DFT results

At the DFT-HSE06 level, W$_{2}$PtCo$_{2}$Si$_{4}$ in P3m1 shows a formation energy of 0.00 eV/atom. According to MACE-MPA-0 (machine-learned potential), La2HfN2S2 in I4/mmm has a lowest optical phonon at the zone centre (negative if imaginary) of 73.47 cm⁻¹. According to MACE-MPA-0 (machine-learned potential), MnFe3Co3Pt in Pmm2 has a volume of 12.3 Å³/atom. According to DFT-PBEsol, W$_{2}$FeB$_{2}$ in P4/mbm (+1% uniaxial strain along [001]) has a lattice constant a of 5.690 Å, a lattice constant c of 3.189 Å, a density of 14.32 g/cm³, a mean distance to the nearest neighbour of 2.118 Å, a shortest distance from W to its first shell of neighbours of 2.306 Å and a longest distance from W to its first shell of neighbours of 2.335 Å. Experiment gives unstrained W2FeB2 (P4/mbm) a = 5.69, c = 3.162 Å. At the DFT-PBEsol level, magnesium orthogermanate in I$\bar{4}$2d (+1.5% biaxial strain in the (001) plane) shows a volume of 12.3 Å³/atom. In the lab, unstrained Mg2GeO4 (Fd-3m) shows a volume of 10.01 Å³/atom (diffraction). According to TM, CsAuC2 in P42/mmc has a volume of 28.3 Å³/atom. According to DFT-r2SCAN, Ni$_{2}$HfSi in Pmma has a volume of 13.4 Å³/atom. At the GAM level, MnF$_{6}$ in R$\bar{3}$ shows a magnetic moment of 0.14 μB/atom. According to DFT-PBEsol, MoAsF$_{6}$ in R$\bar{3}$ has a volume of 14.3 Å³/atom. At the DFT (LDA) level, K$_{2}$AlH$_{5}$ in P4/mmm shows a calculated smallest direct gap of 2.362 eV. According to DFT-PBEsol, Sc$_{4}$Ru in R$\bar{3}$m has a volume of 20.1 Å³/atom. At the r²SCAN+rVV10+SOC level, Ge$_{4}$SSe$_{2}$Te in R3m shows a volume of 23.3 Å³/atom. According to MACE-MPA-0 (machine-learned potential), NiSnN$_{2}$ in I$\bar{4}$2d has a lowest optical phonon at the zone centre (negative if imaginary) of 81.21 cm⁻¹. According to DFT-r2SCAN, Hf2CoCu3Al2 in P3m1 has a density of states within about 0.2 eV of the Fermi level of 0.483 states/eV per atom. According to PET-OMat-S (machine-learned potential), C11b Cr$_{2}$Al has a volume of 12.8 Å³/atom. According to DFT-r2SCAN, Sn2CuIn2 in C2/m has a volume of 23.6 Å³/atom. According to DFT-r2SCAN, cubic perovskite silver tantalate (on the lattice of KTaO3) has a hole mass (harmonic mean over directions) of 1.637 m_e, a shear modulus (Hill average) of 97.44 GPa, a Young's modulus (Hill average) of 252.0 GPa, an elastic constant C11 of 415.9 GPa and an elastic constant C12 of 96.44 GPa. At the rVV10 level, TiMnFePt in F-43m (+2.25% biaxial strain in the (001) plane, other dimensions held) shows a density of states within about 0.2 eV of the Fermi level of 0.483 states/eV per atom, a mean Fermi velocity of 2.988 10⁵ m/s, a spin polarisation near the Fermi level of 50.50 %, a largest spin moment on one atom of 3.444 μB, a magnetocrystalline anisotropy (positive for an easy axis) of -0.034 meV/atom and a magnetocrystalline anisotropy per volume (positive for an easy axis) of -0.370 MJ/m³. According to EAM (force field), Co$_{5}$Ni in Cmmm (+1.6% uniaxial strain along [100], other dimensions held) has an energy relative to the unstrained cell of 2.058 meV/atom and a uniaxial stress, positive in tension of 3.357 GPa. According to DFT-PBEsol, Ca$_{2}$BiSbO$_{6}$ in C2/m (on the lattice of Ba2BiSbO6) (remark: without LO-TO splitting) has a highest zone-center phonon of 566 cm-1. According to DFT-PBEsol, Mg$_{5}$BeNiSe$_{8}$ in Immm has a shear modulus (Hill average) of 32.40 GPa, a Young's modulus (Hill average) of 81.50 GPa, a Poisson's ratio (Hill average) of 0.258, a longitudinal speed of sound in a polycrystal of 4.671 km/s, a transverse speed of sound in a polycrystal of 2.668 km/s and an elastic Debye temperature of 325.4 K. At the CHGNet 0.3.0 (machine-learned potential) level, Ba2LaTaO6 in C2/m (-0.5% uniaxial strain along [100]) shows a volume of 16.6 Å³/atom. According to DFT-r2SCAN, SmHO2 in P21/m has a calculated band gap of 0.95 eV. At the MACE-MPA-0 (machine-learned potential) level, MgHgSn$_{2}$O$_{6}$ in R3 shows a lowest optical phonon at the zone centre (negative if imaginary) of 72.62 cm⁻¹.